crystal, symmetry, case, method, remark, result, experiment
Hf2GaN (hafnium gallium nitride), #160, -, PET-MAD-S 1.6 (machine-learned potential), without LO-TO splitting, highest-frequency Γ mode without LO–TO splitting 525 cm⁻¹, -
LaBiFe2O6 (lanthanum bismuth iron oxide), #155, -, MS-PBEl, -, net spin moment 0.98 μB per atom, -
Zr4GaSnN2 (zirconium gallium tin nitride), #187, "neutral Ga on the Zr site (site 1 of 2), supercell size: 32 atoms", r2SCAN+SOC, -, electronic DOS in a window of about ±0.4 eV centered on the Fermi energy 0.397 states/eV per atom, -
In4GaPAs4, Cm, "(010) surface, 6.3 Å film", HISS, doubtful: it includes the strain energy of another functional's geometry, surface energy 0.70 J/m^2, -
CaPtP, Pmc21, "(110) surface, 3.8 Å film", HISS, -, electron affinity χ 1.82 eV, -
orthorhombic PbO, -, -, HSE06+D3, -, calculated band gap 3.06 eV, band gap = 2.7 eV (at an unstated temperature)
Fe2Co2Al, R-3m, "(0001) surface, 12.3 Å film", GGA-PBEsol, -, surface energy 2.81 J/m^2, -
La2Rh2Pd intermetallic, #127, "(101) face, 6.9 Å thick layer", r²SCAN, -, calculated band gap 0.00 eV, -